Simulation summary

Task: estimate the PBEsol result for a neutral Se vacancy in BeZn3S3Se (R3m) (32-atom cell).
Answer: mean outward shift of the defect site's first shell of neighbours -0.260 Å and largest shift of a host atom 0.505 Å

Task: estimate the PET-MAD-S 1.6 (machine-learned potential) result for HfZrTiWSi$_{8}$ (#3).
Answer: shear modulus (Hill average) 104.8 GPa, Young's modulus (Hill average) 252.2 GPa, highest zone-centre vibration of the computed cell 416.8 cm⁻¹ and energy of mixing from Hf2TiWSi8 and Zr2TiWSi8 in the C222 structure 0.134 meV/atom

Task: estimate the LDA result for a film, in (0001) orientation, of In (about 14 Å thick, with Al for the outermost In).
Answer: work function 4.27 eV

Q: What does LDA give for a (100)-oriented surface of Sr$_{2}$ZrTiO$_{6}$ (#87) (8.3 Å film)?
A: The surface energy is 1.33 J/m².

Task: estimate the r²SCAN result for CsRbNa$_{4}$B$_{2}$O$_{6}$ (#25) (remark: doubtful: it includes the strain energy of another functional's geometry).
Answer: formation energy -2.16 eV per atom

Q: What does HSE06@PBE give for Y$_{2}$TaNbO$_{8}$ (#21)?
A: The computed band gap is 4.11 eV.

Task: estimate the PET-OMat-S (machine-learned potential) result for Sc replacing Sn in ordered Sn$_{0.2}$Si$_{0.8}$C (#156) (1 in 4).
Answer: substitution energy -1.36 eV

Q: What does PET-OMAD-S (machine-learned potential) give for a (100)-oriented surface of GaAl$_{2}$As$_{3}$ (#44) (6.1 Å film)?
A: The surface energy is 0.77 J/m².

Task: estimate the PW91 result for a two-dimensional (2D) nanosheet of Bi$_{2}$Sb$_{2}$TeSe$_{5}$.
Answer: electron affinity 4.72 eV

Q: What does CHGNet 0.3.0 (machine-learned potential) give for ordered Mg$_{0.5}$Cd$_{0.5}$O (#123)?
A: The volume is 12.0 Å³ per atom.

Q: What does MS2 give for a two-dimensional (2D) nanosheet of VCrBr$_{3}$Cl$_{3}$?
A: The largest spin moment on one atom is 2.714 μB.

Task: estimate the HSE06 result for In$_{3}$Al$_{3}$Sb$_{5}$P (#8) (remark: doubtful: it includes the strain energy of another functional's geometry).
Answer: energy of mixing from InAlSb2 and InAlP2 in the R3m structure 10.97 meV/atom

Q: What does PBE give for a (010)-oriented surface of monoclinic MgWO$_{4}$ (5.8 Å film)?
A: The computed smallest direct gap is 3.932 eV.
Experiment gives bulk MgWO4 (wolframite, monoclinic, P2/c) a band gap of 4.06 eV.

Task: estimate the PBE result for a neutral O vacancy defect (site 2 of 2) in ordered Sn$_{0.5}$Si$_{0.5}$O$_{2}$ (#20) (24-atom cell, from the pure elements).
Answer: formation energy 3.32 eV

Q: What does PBE give for Ca$_{2}$InN (#63) (remark: doubtful)?
A: The density of states at the Fermi level is 0.274 states/eV per atom.

Q: What does RPBE give for a neutral Ta interstitial in Ba$_{2}$LaTaO$_{6}$ (#148) (30-atom cell, from the pure elements) (remark: doubtful: it includes the strain energy of another functional's geometry)?
A: The formation energy is 6.71 eV.

Q: What does PBE give for a sheet of GeSe?
A: The ionization energy is 4.53 eV.

Q: What does PBEsol give for the (0001) surface of Mn3Sn (P63/mmc) (4.2 Å film) (remark: doubtful)?
A: The magnetic moment is 2.08 μB per atom.

Q: What does PBE give for a (110)-oriented surface of MoNiSi (#216) (9.9 Å film)?
A: The magnetic moment is 0.31 μB per atom.

Q: What does SCAN give for a (001) film of PbSe (about 9 Å thick, with Ge for the outermost Pb)?
A: The computed band gap is 0.72 eV.

Q: What does PBEsol give for the (110) surface of TaP (I41md) (4.7 Å film)?
A: The surface energy is 2.33 J/m².

Task: estimate the PBEsol result for a (11$\bar{2}$0)-oriented surface of Ga$_{2}$NAs (#160) (3.6 Å film).
Answer: surface energy 0.25 J/m²

Q: What does r²SCAN give for Ti replacing Ta in Ta$_{3}$CN$_{2}$ (#155) (1 in 12)?
A: The substitution energy is -0.09 eV.

Task: estimate the PBE result for a neutral N vacancy (site 6 of 8) in Ge3Si3N8 (Pm) (28-atom cell).
Answer: mean outward shift of the defect site's first shell of neighbours 0.138 Å and largest shift of a host atom 0.850 Å

Task: estimate the PBE result for a (001)-oriented surface of CoAl$_{6}$ (#12) (6.3 Å film).
Answer: density of states within about 0.2 eV of the Fermi level 0.532 states/eV per atom

Task: estimate the PBE result for the (001) surface of CaAg (Cmcm) (4.7 Å film).
Answer: mean distance to the nearest neighbour 2.979 Å, distance between the film's outermost nuclei 2.254 Å and shortest distance between two atoms 2.871 Å

Q: What does PET-OMAD-S+D3(BJ) (machine-learned potential) give for Sr2Ca2AsPBr2 (I4/mmm)?
A: The transverse speed of sound in a polycrystal is 2.634 km/s and the elastic Debye temperature is 292.1 K.

Task: estimate the PBEsol result for Au replacing Pd in PdCu$_{3}$ (#123) (under -2% of biaxial strain in the (001) plane, 12.5% Au).
Answer: lattice constant a 3.583 Å, lattice constant c 3.775 Å, mean distance from the doped site to its 12 nearest neighbours 2.600 Å and change in volume per atom 0.518 %

Task: estimate the PBEsol result for a neutral Si vacancy (next to 4 Co) in Co2NiSi6 (P-3m1) (36-atom cell, from the pure elements).
Answer: formation energy 2.79 eV

Task: estimate the PBE result for a neutral N vacancy (next to 4 Sc and 2 Y) in Sc2Y3AlN6 (P2/m) (24-atom cell, from the pure elements).
Answer: formation energy 3.29 eV

Q: What does PBE give for F replacing O (site 1 of 4) in WTiRu$_{2}$O$_{8}$ (#35) (6.25% F) (remark: doubtful: the average over energy may be far from the value at the Fermi level itself, and can even change the other way)?
A: The density of states within about 0.4 eV of the Fermi level is 0.367 states/eV per atom.

Task: estimate the PBE+D3 result for BiSbSeTe$_{2}$ (#12) (remark: doubtful: it includes the strain energy of another functional's geometry).
Answer: formation energy -0.25 eV per atom